Formula, Symmetry, Method, Remark, Mean atomic volume [A^3/atom], experiment
Mn4FeNi5, "P4/mmm, No. 123", DFT-PBEsol, -, 11.6, -
rock-salt cerium antimonide, -, MACE-MPA-0 (machine-learned potential), -, 32.4, -
Yb2Pd3Ir, "R-3m, No. 166", DFT-PBEsol, doubtful: two programs disagree under PBEsol, 17.8, -
YMn2Si, "R3m, No. 160", MACE-MPA-0 (machine-learned potential), -, 17.2, -
In2Ga2As3Sb, "Cm, No. 8", SevenNet-l3i5 (machine-learned potential), -, 28.4, -
Sc5Ru4In, "P4/mmm, No. 123", DFT-PBEsol, -, 17.1, -
Cs2TaBr3ClI2, "Fmm2, No. 42", HSE12s, -, 39.5, -
CsKGeF6, "C2, No. 5", DFT-PBEsol, -, 20.9, -
MgYNiCu, F-43m, DFT-r2SCAN, -, 17.4, -
CoPd2PtSe6, "R-3, No. 148", DFT-HSE06, -, 19.4, -
Ba4SO3, "Cmce, No. 64", DFT-r2SCAN, -, 23.9, -
HfSc5Au8, Cmmm, DFT-r2SCAN, -, 19.4, -
Ti5Sb3, I4/mcm, DFT-r2SCAN, -, 18.7, Ti5Sb3 (Pnma): volume 19.00 Å³/atom (diffraction)
Si6CSn3Ge2, "C2, No. 5", SevenNet-0 (machine-learned potential), -, 21.7, -
Rh2As2TeSe, "P21, No. 4", r2SCAN+D3(BJ)+SOC, -, 18.6, -
K4Pt2Te3Se, "Cm, No. 8", DFT-r2SCAN, -, 31.4, -
In3Al2P3As2, Imm2, DFT-r2SCAN, -, 24.5, -
Ag9Cu, "C2/m, No. 12", DFT-PBEsol, -, 16.2, -
Hf3Cu2Al7, "R-3m, No. 166", DFT-r2SCAN, -, 16.1, -
BaCaPt3Cu, "R3m, No. 160", optB88-vdW, -, 20.2, -
Hf4TiMoSi4, "P4/m, No. 83", DFT-r2SCAN, -, 16.8, -
TaNbW2, "Fm-3m, No. 225", PET-OMAD-S (machine-learned potential), -, 16.5, -
Ni4Cu, "I4/mmm, No. 139", EAM (force field), -, 11.1, -
Pb3MgZnSn3S8, "Cm, No. 8", DFT-PBEsol, -, 22.5, -